r2SCAN+rVV10 predicts that NbWSe$_{4}$ in P$\bar{6}$m2 (remark: doubtful: it includes the strain energy of another functional's geometry) has an energy of formation of -0.8 eV per atom.
rev-vdW-DF2 gives FeCoSi$_{4}$ in R$\bar{3}$m a density of states within about 0.2 eV of the Fermi level of 0.601 states/eV per atom.
vdW-DF-C09 gives cubic SrZrO$_{3}$ a volume of 14 Å³ per atom. In experiments on SrZrO3 (Pnma), the volume is 13.79 Å³/atom (diffraction).
RPBE predicts that cubic BaFeO$_{3}$ in Pm$\bar{3}$m has a net moment of 0.7 μB per atom. Experiment gives it a saturation moment per atom of 0.7 μB (cubic perovskite, powder, in a saturating field, magnetisation).
PBE predicts that Zr$_{4}$Ti$_{2}$NbN$_{7}$ in R$\bar{3}$m (-0.5% biaxial strain in the (0001) plane) has a lattice constant a of 3.152 Å, a lattice constant c of 54.50 Å, a density of 6.924 g/cm³, a mean distance to the nearest neighbour of 2.222 Å, a shortest distance from Nb to its first shell of neighbours of 2.222 Å and a longest distance from Nb to its first shell of neighbours of 2.222 Å.
RPBE+D3 predicts that Ga8SeS7 in P3m1 has a hole mass (harmonic mean over directions) of 0.415 m_e.
MACE-MPA-0 (machine-learned potential) gives Cd$_{3}$In$_{2}$GeO$_{8}$ in Cm a shear modulus (Hill average) of 26.72 GPa, a Young's modulus (Hill average) of 74.32 GPa, a Poisson's ratio (Hill average) of 0.391, a longitudinal speed of sound in a polycrystal of 4.816 km/s, a transverse speed of sound in a polycrystal of 2.041 km/s and an elastic Debye temperature of 283.8 K.
PET-OMat-S (machine-learned potential) gives NaBiSe$_{2}$ in Imma a transverse speed of sound in a polycrystal of 1.892 km/s and an elastic Debye temperature of 208.4 K.
PBE predicts that ordered GaP$_{0.25}$As$_{0.75}$ in I$\bar{4}$2m (-4.5% biaxial strain in the (001) plane) has a mean electron mass of 0.05 electron masses. Measurements on GaP0.25As0.75 (alloy, F-43m) find an electron mass of 0.15 m_e (5.7e+18 carriers per cm³, 300 K, n-type, reflectivity and Faraday rotation).
PBEsol predicts that Ta2O5 in Cmmm (+0.8% uniaxial strain along [010]) has a longest distance from O to its first shell of neighbours of 2.209 Å and a mean transverse strain of -0.228 %.
LDA gives ordered InP$_{0.25}$As$_{0.25}$Sb$_{0.5}$ in I$\bar{4}$ an energy of formation of -0.1 eV per atom.
LDA predicts that Mn2Co4GeSb in R-3m (-1% biaxial strain in the (0001) plane) has a strain normal to the (0001) plane of 0.795 %.
PBEsol predicts that Ge$_{3}$N$_{4}$ in P31c (remark: doubtful) has a hole mass (harmonic mean over directions) of 1.357 m_e.
PBE predicts that LaScO3 in I4/mcm has a mean electron mass of 0.90 electron masses.
PBEsol predicts that ScCu$_{2}$GaO$_{4}$ in P312 (+3% biaxial strain in the (0001) plane) has an energy relative to the unstrained cell of 14.22 meV/atom and a mean in-plane stress, positive in tension of 6.413 GPa.
SevenNet-l3i5 (machine-learned potential) gives Pb$_{2}$AsTaS$_{6}$ in C2/m a bulk modulus of 61 GPa.